orthorhombic SnTiPb$_{2}$O$_{6}$ (space group Pmm2), +2.25% shear, axes [100] and [001]
functional: PBEsol
remark: doubtful
electron effective mass m*: 0.68 m0

cubic SnCa$_{2}$
functional: HSE06
computed lowest direct band-gap energy E$_{dir}$: 1.200 eV
experiment: SnCa2 (Pnma): band gap = 0.9 eV (298 K, from conductivity slope or optical absorption edge, not stated which)

wurtzite GaN (space group P6$_{3}$mc), -2.4% [1-100] uniaxial strain
functional: optB88-vdW
remark: without LO-TO splitting
highest phonon wavenumber at q = 0 (without LO–TO splitting): 660 1/cm
experiment: unstrained GaN (P63mc): highest zone-centre phonon = 692 cm⁻¹ (300 K, inelastic x-ray scattering)

hexagonal Pb$_{2}$RbPBr$_{2}$ (space group P-6m2), ε$_{biax}$ = +1% in the (0001) plane
functional: PET-MAD-S 1.6 (machine-learned potential)
lowest optical phonon frequency at Γ (imaginary shown as negative): 28.26 1/cm

CaSnPbCl6 (space group P312), +1.2% biaxial strain in the (0001) plane
functional: PBEsol
hole effective mass (harmonic mean over directions): 0.831 m0
E(ε) − E(0): 0.655 meV atom⁻¹
average in-plane stress (tensile positive): 0.350 GPa

rhombohedral TlAsF$_{6}$ (space group R-3)
functional: r2SCAN+rVV10
electron effective mass m*: 0.88 m0

monoclinic PtCoSi$_{2}$ (space group P2$_{1}$)
functional: PBE
unit-cell edge length a: 4.587 angstrom
cell length b: 4.676 angstrom
unit-cell parameter c: 4.792 angstrom
mass per unit volume: 10.03 g/cc
avg. NN distance r$_{NN}$: 2.365 angstrom
cell angle beta (conventional cell): 91.52 deg

monoclinic Nb$_{2}$ZrHfO$_{8}$ (space group Pm)
functional: PBEsol
distance from niobium to the closest atom in its first coordination shell: 2.041 angstrom
largest Nb–ligand distance in the first coordination shell: 2.179 angstrom

rock-salt SrTe (space group Fm-3m)
functional: GW (G₀W₀@PBE)
computed bandgap energy: 2.8 eV
experiment: smallest direct gap = 3.6 eV (optical spectroscopy)

monoclinic TaBiO$_{4}$ (space group C2/c)
functional: PW91
V/N: 14 Å3/atom
experiment: TaBiO4 (Pnna): volume = 13.72 Å³/atom (diffraction)

orthorhombic HfLaNO$_{2}$ (space group Pmma)
functional: PBEsol
electron effective mass m*: 0.51 m0

VMn (space group Pm-3m)
functional: PBE
C$_{44}$: 85.75 GPa
VRH Poisson's ratio: 0.292
polycrystalline longitudinal sound velocity: 7.331 km s⁻¹
transverse sound velocity v$_{t}$ of the polycrystalline aggregate: 3.975 km s⁻¹
θ$_{D}$ from elastic constants: 577.4 K